First-principles data

## PdRu2O5 (#31)
r2SCAN meta-GGA results
mean atomic volume: 11 Å³/atom

## La3Ni2B2N3 (#139)
r2SCAN meta-GGA results
mean atomic volume: 14 Å³/atom
lab value: volume = 14.30 Å³/atom (diffraction)

## (001)-oriented double perovskite Ca2ScOsO6 surface
r2SCAN meta-GGA results
remark: may be polar
γ_surf: 1.4 J m⁻²

## hexagonal FeInO3
r²SCANh results
mean atomic volume: 12 Å³/atom
lab value: volume = 11.67 Å³/atom (296 K, diffraction)

## Cu4FeGa3Rh2O11 (#156)
r²SCAN+U results
volumetric mass density: 6.32 g/cc
E_compound − E_competing phases: 48 meV atom⁻¹

## NaBF4 (#129)
r²SCAN+rVV10 results
heat of formation: -3.1 eV per atom
lab value: NaBF4 (Cmcm): formation enthalpy = -1845 kJ/mol (298 K, Kubaschewski's thermochemical tables)

## SrV2O4Se2 (#1)
r2SCAN meta-GGA results
remark: the magnetic order is undecided
total magnetic moment per atom: 0.2 μB per atom

## Nb2Se5 (#12)
r²SCAN+rVV10 results
remark: the magnetic order is undecided
maximum local magnetic moment: 0.33 μ_B
magnetisation μ_0M: 0.00 T
magnitude of the spin polarization at the Fermi level: 0.00 %
energy of the lowest non-ferromagnetic order relative to the ferromagnetic state: -3 meV per magnetic atom

## InZr3N5 (#12)
r2SCAN meta-GGA results
mean atomic volume: 14 Å³/atom

## Cu2TcF6 (#162)
r2SCAN meta-GGA results
volumetric mass density: 5.14 g/cc
E_compound − E_competing phases: 106 meV atom⁻¹
cohesive energy per atom: 4.02 eV per atom

## Mn3TiN3 (#10)
r2SCAN meta-GGA results
total magnetic moment per atom: 0.0 μB per atom

## Ti3Nb2Fe3Ru2Sb5 (Imm2), (110) surface
DFT (PBEsol) results
vacuum work function: 4.1 eV

## Li7Mg7AlP8 (#216)
r²SCANh results
total magnetic moment per atom: 0.0 μB per atom

## Ag3GaI4 (#3)
r²SCAN+rVV10 results
heat of formation: -0.3 eV per atom

## MgAl2O4 (R3m)
r2SCAN meta-GGA results
B_0: 198 GPa
lab value: MgAl2O4 (spinel, Fd-3m): bulk modulus = 203.1 GPa (isotropic polycrystalline average)

## Y4GaN5 (#29)
r2SCAN meta-GGA results
heat of formation: -1.6 eV per atom

## Ni2Si (Pnma), (013) surface, no spin
r2SCAN meta-GGA results
γ_surf: 1.9 J m⁻²

## ordered Ba0.5Sr1.5BiFeO6 (#1)
r²SCAN+U results
maximum local magnetic moment: 3.93 μ_B
magnetisation μ_0M: 0.00 T
energy of the lowest non-ferromagnetic order relative to the ferromagnetic state: -93 meV per magnetic atom

## Sr3C4Te (C2/m)
r²SCAN+rVV10 results
heat of formation: -0.6 eV per atom

## HfMo2O6 (#14)
r2SCAN meta-GGA results
volumetric mass density: 7.55 g/cc
E_compound − E_competing phases: 24 meV atom⁻¹
cohesive energy per atom: 6.50 eV per atom
DOS(E_F): 0.09 per eV per atom

## LaCo2AlO5 (#14)
r²SCAN+U results
mean atomic volume: 12 Å³/atom

## GaMoO2 (#11)
r2SCAN meta-GGA results
volumetric mass density: 6.92 g/cc
E_compound − E_competing phases: 128 meV atom⁻¹
cohesive energy per atom: 5.12 eV per atom
DOS(E_F): 0.08 per eV per atom

## Mn2Al9 (#12), double counting: fixed, bands: r2scan, kelvin: 600
r²SCAN+DMFT at 600 K with a fixed double counting, paramagnetic results
energy gap from paramagnetic DMFT: 0.0 eV

## Ru3GaGe2 (#123)
r2SCAN meta-GGA results
heat of formation: -0.3 eV per atom